The (211) face of orthorhombic YZn$_3$ (#62) was studied in r²SCAN, where its surface energy per unit area equals 1.27 J/m^2.

Within r2SCAN+rVV10, CuHgCdInS4 (I-4) is found to have a shear modulus G of 19 GPa and a Young's modulus of 53 GPa.

Within r²SCAN, tetragonal Ba$_3$GeSc (#129) is found to have an atomic volume of 43.3 Å3/atom.

Within r²SCAN, beta-beryllium oxide is found to have an atomic volume of 7.1 Å3/atom. When it is measured, the volume is 6.97 Å³/atom (diffraction).

PbSn2GeTe4 (Cm) was studied in r2SCAN+rVV10, where its shear modulus G equals 22 GPa and its Young's modulus equals 54 GPa.

Within HSE06 with spin-orbit coupling where it matters, at 300 K, triclinic CuInS$_5$Zn$_3$ (#1) is found to have a density of states effective mass of holes calculated with the HSE06 hybrid functional of 1.43 m_0.

Within r2SCAN+U, hexagonal Mn$_2$O$_8$W$_3$ (#186) is found to have an atomic volume of 11.7 Å3/atom.

Within r²SCAN, the (100) face of triclinic BiF$_{16}$La$_2$Rb$_4$Sb (#1) is found to have a surface energy per unit area of 0.41 J/m^2.

Within r²SCAN, orthorhombic As$_2$Be$_3$SiTe$_2$ (#35) is found to have a net spin moment of 0.00 μB per atom.

As3 Hg1 P1 Si2 Zn1 (Pc) was studied in r2SCANh, of the electrons alone, at long wavelengths, where its birefringence Δn equals 0.068 and its optical index n equals 3.307.

monoclinic GeS$_2$Sn (#11) was studied in r2SCAN+rVV10, where its density equals 4.66 g cm⁻³, its E$_{compound}$ − E$_{competing}$ phases equals 20 meV per atom and its energy of cohesion equals 3.81 eV per atom.

triclinic MgNb$_6$O$_{16}$ (#1) (temperature: 300) was studied in Boltzmann equation in PET-MAD, on a structure that the potential relaxed and DFT didn't, where its average phonon thermal conductivity at 300 K from Boltzmann transport with an ML potential equals 3.29 W/(m·K), its κ$_{ph}$ at 300 K along the most thermally conductive direction, from the BTE using a machine learning potential (MLP) equals 4.18 W/(m·K), its phonon thermal conductivity κ$_{ph}$ in the direction where it is lowest, from the Boltzmann equation with an ML potential at 300 K equals 2.37 W/(m·K), its MLIP-based Boltzmann-transport lattice thermal conductivity anisotropy (highest/lowest direction) at 300 K equals 1.76, its κ$_L$,avg (300 K, isotopically pure, BTE, MLIP) equals 3.29 W/(m·K) and its average fractional linewidth Γ/ω at T = 300 K from the phonon BTE with an ML potential equals 2.89 %.

Within the Bethe-Salpeter equation (on r2SCAN's bands), triclinic CaNa$_6$O$_8$PdSc$_2$ (#2) is found to have a S$_1$ exciton binding energy (BSE) of 2.290 eV, an energy of the lowest singlet exciton relative to the lowest triplet of 445.1 meV, a lowest bright exciton oscillator strength for optimally polarised light of 1.8 per nm³, a total oscillator strength of the first bright excitonic transition of 0.59 per nm³, an energy spacing from the lowest singlet exciton (S$_1$) to the first nondark one of 1231 meV and an energy offset ΔE of the lowest optically bright exciton from the lowest singlet state of 1708 meV.

Within PBEsol, ZnGeN2 (Pmc21) (temperature: 300, grain: 20) is found to have a phonon thermal conductivity κ$_{ph}$ in the best heat-conducting direction at 300 K (Boltzmann transport, PBEsol functional) of 83.43 W/(m·K), a directionally averaged isotopically pure lattice thermal conductivity κ$_{lat}$ at 300 K from the Boltzmann transport equation with the PBEsol functional of 81.07 W/(m·K), a four-phonon scattering fraction for heat-carrying phonons at 300 K (BTE, PBEsol) of 4.3 %, a phonon mean free path at 50% cumulative lattice thermal conductivity at 300 K (BTE, PBEsol) of 447.9 nm, an a-axis lattice thermal conductivity at 300 K (BTE, PBEsol) of 83.43 W/(m·K) and a PBEsol phonon thermal conductivity in the b direction at 300 K from Boltzmann transport theory of 60.92 W/(m·K).

tetragonal Mo$_2$Na$_2$O$_{12}$TlW$_2$ (#134) was studied in PBEsol, where its density equals 7.15 g cm⁻³, its E$_{compound}$ − E$_{competing}$ phases equals 39 meV per atom and its density of states at the Fermi level equals 0.18 per eV per atom.

orthorhombic AlAuO$_2$ (#33) was studied in r2SCAN+rVV10, where its bulk elastic modulus equals 107 GPa.